Computed values

* Mo2NbTaC2N2 (P3m1, No. 156): DFT (r2SCAN) ρ_ph(300 K) along the best-conducting direction (r2SCAN) 32.76 micro-ohm cm
* DyCu2Ge2 (I4/mmm): DFT (r2SCAN) ρ_ph(300 K) along the best-conducting direction (r2SCAN) 13.28 micro-ohm cm, maximum-to-minimum directional resistivity ratio from the r²SCAN functional 1.10, r2SCAN electron-phonon resistivity at 77 K in the Ziman approximation 2.45 micro-ohm cm, temperature coefficient of the phonon-limited resistivity at 300 K in r2SCAN 0.355 % per K, Drude relaxation time at 300 K (r2SCAN) 15.3 fs, r2SCAN plasma frequency 4.84 eV
* Al6Ga3Co2Sr (P6/mmm, No. 191): DFT (r2SCAN) ρ_ph(300 K) along the best-conducting direction (r2SCAN) 9.01 micro-ohm cm, maximum-to-minimum directional resistivity ratio from the r²SCAN functional 2.09, r2SCAN electron-phonon resistivity at 77 K in the Ziman approximation 1.77 micro-ohm cm, temperature coefficient of the phonon-limited resistivity at 300 K in r2SCAN 0.383 % per K, Drude relaxation time at 300 K (r2SCAN) 29.7 fs, r2SCAN plasma frequency 3.46 eV
* iron diboride (Pmmn, No. 59): DFT (r2SCAN) ρ_ph(300 K) along the best-conducting direction (r2SCAN) 29.42 micro-ohm cm, maximum-to-minimum directional resistivity ratio from the r²SCAN functional 2.57, r2SCAN electron-phonon resistivity at 77 K in the Ziman approximation 3.18 micro-ohm cm, temperature coefficient of the phonon-limited resistivity at 300 K in r2SCAN 0.440 % per K, Drude relaxation time at 300 K (r2SCAN) 19.9 fs, r2SCAN plasma frequency 2.45 eV
* fluorite-type copper dialuminide (Fm-3m, No. 225): DFT (r2SCAN) ρ_ph(300 K) along the best-conducting direction (r2SCAN) 4.02 micro-ohm cm, maximum-to-minimum directional resistivity ratio from the r²SCAN functional 1.00, r2SCAN electron-phonon resistivity at 77 K in the Ziman approximation 0.36 micro-ohm cm, temperature coefficient of the phonon-limited resistivity at 300 K in r2SCAN 0.405 % per K, Drude transport lifetime τ_tr at T = 300 K 18.2 fs, r2SCAN plasma frequency 8.17 eV
* InNb5TaSb (Pmm2, No. 25): DFT (r2SCAN) ρ_ph(300 K) along the best-conducting direction (r2SCAN) 140.45 micro-ohm cm, maximum-to-minimum directional resistivity ratio from the r²SCAN functional 1.12, r2SCAN electron-phonon resistivity at 77 K in the Ziman approximation 26.87 micro-ohm cm, temperature coefficient of the phonon-limited resistivity at 300 K in r2SCAN 0.353 % per K, Drude relaxation time at 300 K (r2SCAN) 2.9 fs, r2SCAN plasma frequency 3.35 eV
* Ag2SrKSb2 (P-3m1, No. 164): DFT (r2SCAN) ρ_ph(300 K) along the best-conducting direction (r2SCAN) 12.74 micro-ohm cm, maximum-to-minimum directional resistivity ratio from the r²SCAN functional 670.69, r2SCAN electron-phonon resistivity at 77 K in the Ziman approximation 3.77 micro-ohm cm, temperature coefficient of the phonon-limited resistivity at 300 K in r2SCAN 0.348 % per K, Drude relaxation time at 300 K (r2SCAN) 22.2 fs, r2SCAN plasma frequency 3.40 eV
* Be4CuSc (Cmmm, No. 65): DFT (r2SCAN) ρ_ph(300 K) along the best-conducting direction (r2SCAN) 9.62 micro-ohm cm, maximum-to-minimum directional resistivity ratio from the r²SCAN functional 1.27, r2SCAN electron-phonon resistivity at 77 K in the Ziman approximation 0.80 micro-ohm cm, temperature coefficient of the phonon-limited resistivity at 300 K in r2SCAN 0.464 % per K, Drude relaxation time at 300 K (r2SCAN) 14.3 fs, r2SCAN plasma frequency 5.62 eV
* SnRh (P-62m, No. 189): DFT (r2SCAN) ρ_ph(300 K) along the best-conducting direction (r2SCAN) 2.28 micro-ohm cm, maximum-to-minimum directional resistivity ratio from the r²SCAN functional 19.63, r2SCAN electron-phonon resistivity at 77 K in the Ziman approximation 1.12 micro-ohm cm, temperature coefficient of the phonon-limited resistivity at 300 K in r2SCAN 0.353 % per K, Drude relaxation time at 300 K (r2SCAN) 27.7 fs, r2SCAN plasma frequency 5.34 eV
* CuNb2Ti (P4/nmm, No. 129): DFT (r2SCAN) ρ_ph(300 K) along the best-conducting direction (r2SCAN) 36.35 micro-ohm cm, maximum-to-minimum directional resistivity ratio from the r²SCAN functional 4.00, r2SCAN electron-phonon resistivity at 77 K in the Ziman approximation 7.99 micro-ohm cm, temperature coefficient of the phonon-limited resistivity at 300 K in r2SCAN 0.359 % per K, Drude relaxation time at 300 K (r2SCAN) 3.6 fs, r2SCAN plasma frequency 5.26 eV
* Nb10C7 (C2/m, No. 12): DFT (r2SCAN) ρ_ph(300 K) along the best-conducting direction (r2SCAN) 59.30 micro-ohm cm
* NbTi2B6 (P6/mmm, No. 191): DFT (r2SCAN) ρ_ph(300 K) along the best-conducting direction (r2SCAN) 5.55 micro-ohm cm, maximum-to-minimum directional resistivity ratio from the r²SCAN functional 1.01, ρ_ph(77 K) from Ziman's resistivity formula 0.21 micro-ohm cm, temperature coefficient of the phonon-limited resistivity at 300 K in r2SCAN 0.521 % per K, Drude relaxation time at 300 K (r2SCAN) 22.5 fs, r2SCAN plasma frequency 6.24 eV
* Nd2ReC2 (Pnma): DFT (r2SCAN) ρ_ph(300 K) along the best-conducting direction (r2SCAN) 47.74 micro-ohm cm
* rocksalt zirconium nitride: DFT (r2SCAN) ρ_ph(300 K) along the best-conducting direction (r2SCAN) 14.45 micro-ohm cm, maximum-to-minimum directional resistivity ratio from the r²SCAN functional 1.00, r2SCAN electron-phonon resistivity at 77 K in the Ziman approximation 1.39 micro-ohm cm, temperature coefficient of the phonon-limited resistivity at 300 K in r2SCAN 0.421 % per K, Drude relaxation time at 300 K (r2SCAN) 4.3 fs, r2SCAN plasma frequency 8.90 eV; vs expt.: ZrN (Fm-3m): plasma energy = 7.35 eV (film, 295 K, Drude-Lorentz fit to published optical spectra)
* CaY4PtAu9 (I4mm): DFT (r2SCAN) ρ_ph(300 K) along the best-conducting direction (r2SCAN) 14.60 micro-ohm cm, maximum-to-minimum directional resistivity ratio from the r²SCAN functional 1.20, r2SCAN electron-phonon resistivity at 77 K in the Ziman approximation 3.28 micro-ohm cm, temperature coefficient of the phonon-limited resistivity at 300 K in r2SCAN 0.344 % per K, Drude relaxation time at 300 K (r2SCAN) 17.4 fs, r2SCAN plasma frequency 4.27 eV
* Sc3Al8Ge (C2/m): DFT (r2SCAN) ρ_ph(300 K) along the best-conducting direction (r2SCAN) 11.35 micro-ohm cm, maximum-to-minimum directional resistivity ratio from the r²SCAN functional 1.10, r2SCAN electron-phonon resistivity at 77 K in the Ziman approximation 1.17 micro-ohm cm, temperature coefficient of the phonon-limited resistivity at 300 K in r2SCAN 0.395 % per K, Drude relaxation time at 300 K (r2SCAN) 14.6 fs, r2SCAN plasma frequency 5.31 eV